DFT results

formula	space group	functional	bulk modulus [GPa]	experimental value
Eu<sub>2</sub>Ag<sub>6</sub>Zn<sub>3</sub>In<sub>8</sub>	R-3m	r²SCAN	67	-
AlMoO<sub>3</sub>	R3c	r2SCAN+U	204	-
InGeSiP	Pmn2<sub>1</sub>	r2SCAN+rVV10	76	-
IrGe<sub>2</sub>	Cmce	r2SCAN+rVV10	174	-
Pr<sub>4</sub>BiPdSe<sub>3</sub>	Amm2	r2SCAN+rVV10	75	-
YRh4B4	P42/n	r²SCAN	224	-
SrHgO2	R-3m	r²SCAN	63	-
LuSn<sub>3</sub>	Cmcm	r²SCAN	64	-
V6O13	Fmmm	r²SCAN	184	-
InWO<sub>4</sub>	C2/m	GGA-PBEsol	206	-
NaSc2ZrO2N2	R-3m, No. 166	GGA-PBEsol	153	-
zinc-blende CdSe	F-43m	r2SCAN+rVV10	54	CdSe (wurtzite, P63mc): bulk modulus 53 GPa
Cr<sub>4</sub>Ti<sub>5</sub>GeO<sub>18</sub>	P1	r2SCAN+U	209	-
silver bismuth telluride	R-3m	r2SCAN+rVV10	56	-
NaReN<sub>2</sub>	P6<sub>3</sub>/mmc	r²SCAN	198	-
Zr<sub>2</sub>GaC	P6<sub>3</sub>/mmc	r²SCAN	137	-
Ti3O3N2	Cmcm	r²SCAN	198	-
TlV<sub>3</sub>O<sub>8</sub>	P2<sub>1</sub>/m	r²SCAN	32	-
Li<sub>3</sub>Cd<sub>2</sub>SiAs	P-4m2	r²SCAN	50	-
CsZnInTe<sub>3</sub>	C2/c	r²SCAN	22	-
Gd2CoIrB4	P21/m	r2SCAN+rVV10	174	-
Cu<sub>8</sub>ZnCoTa<sub>6</sub>O<sub>24</sub>	R3	r2SCAN+U	185	-
Au<sub>2</sub>InSb	P-6m2	r²SCAN	90	-
CaScB<sub>4</sub>	P6/mmm	r²SCAN	157	-